We ran HSE03 on tetragonal AuCo2Zr2(1 0 0) in P4/mbm (6.9 Å thick film) and found that its theoretical electronic band gap is 0.0 eV.

When monoclinic Ni3Sb2As2(0 1 0) in P21/c (15.9 Å thick film) is calculated with HISS, the theoretical electronic band gap is 0.0 eV.

When rhombohedral NiTe (nickel(II) telluride) in R3m is calculated with HSE06+D3(BJ), the theoretical electronic band gap is 0.0 eV.

We ran HSE06+D3 on trigonal AlSCl in P3m1 and found that its theoretical electronic band gap is 5.0 eV.

In experiments on SnSe (orthorhombic alpha-SnSe, Pnma), the band gap is 0.96 eV (single crystal, 300 K). We ran HSE06 hybrid DFT on tetragonal SnSe (tin selenide) in I4/m and found that its theoretical electronic band gap is 1.7 eV.

When the (110) surface of Fe4Ge in I4/m (4.4 Å film) is calculated with PBEsol+DMFT, the theoretical electronic band gap is 0.0 eV.

We ran GGA-PBEsol on tetragonal Co2CeB2C in I4/mmm and found that its theoretical electronic band gap is 0.0 eV.

When a slab cut parallel to the (100) plane of CoRh2Se6 (thickness ≈ 9 Å, indices referred to the ordered cell) is calculated with HSE06 hybrid DFT, the theoretical electronic band gap is 0.0 eV.

When orthorhombic Mn2La3N5(0 1 0) in Immm (5.6 Å thick film) is calculated with HSE12s (remark: not the ground state), the theoretical electronic band gap is 0.0 eV.

When a slab cut parallel to the (0001) plane of Co2Fe2Ge (thickness ≈ 12 Å, indices referred to the ordered cell, Ni substituted for the outermost Fe) is calculated with HSE06 hybrid DFT, the theoretical electronic band gap is 0.0 eV.

We ran r2SCAN meta-GGA on hexagonal Rh2Mg(10-10) in P63/mmc (4.4 Å thick film) and found that its theoretical electronic band gap is 0.0 eV.

We ran DFT-LDA on orthorhombic GaPdMg in Pnma and found that its theoretical electronic band gap is 0.0 eV.